| crystal | space group | case | theory | atomic volume [A^3/atom] | expt. |
|---|---|---|---|---|---|
| BeS | P42/mnm | +3% biaxial strain in the (001) plane | r2SCAN | 15.8 | - |
| Sc2S2BrI | Pmm2 | - | HSE06+D3(BJ) | 26.0 | - |
| tetragonal Nb$_{2}$IrPd | P4/mmm | - | MS2 | 15.8 | - |
| trigonal B$_{2}$Al$_{4}$P$_{5}$As | P3m1 | - | r2SCAN | 18.0 | - |
| rhombohedral In$_{2}$BAl$_{2}$N$_{5}$ | R3m | - | MACE-MPA-0 (machine-learned potential) | 11.7 | - |
| triclinic Bi$_{2}$In$_{2}$S$_{5}$O | P1 | biaxial ε$_{∥}$ = -2.25%, (010) plane | r²SCAN+SOC | 23.1 | - |
| trigonal AlSnTe$_{3}$ | P-31m | - | optB86b-vdW | 32.3 | - |
| tetragonal ordered Hf$_{1.5}$Zr$_{0.5}$Sn | P-4m2 | biaxial ε$_{∥}$ = -1%, (001) plane | PET-OMat-S (machine-learned potential) | 22.5 | - |
| rhombohedral ordered BaS$_{0.5}$Se$_{0.5}$ | R-3m | uniaxial [0001] strain of -2.4% | HSE06 | 34.3 | - |
| orthorhombic Mg$_{3}$MoW$_{2}$Rh$_{6}$ | Cmmm | - | HSE06 | 14.6 | - |
| Sb4Se4TeS | P2/m | - | rev-vdW-DF2 | 28.2 | - |
| rhombohedral ordered GeS$_{0.4}$Se$_{0.4}$Te$_{0.2}$ | R3m | - | PET-MAD-S 1.6 (machine-learned potential) | 23.5 | - |
| InGa3P3As | R3m | - | r2SCAN | 22.2 | - |
| orthorhombic NbNi$_{2}$ | Immm | biaxial ε$_{∥}$ = +2.4%, (001) plane | PBEsol | 13.0 | - |
| orthorhombic ordered In$_{0.5}$Al$_{0.5}$P$_{0.5}$As$_{0.5}$ | Pmm2 | biaxial ε$_{∥}$ = +2%, (001) plane | rVV10 | 25.6 | - |
| AlN | F-43m | +2% biaxial strain in the (001) plane | PBEsol | 10.7 | unstrained AlN (P63mc): volume 10.43 Å³/atom (diffraction) |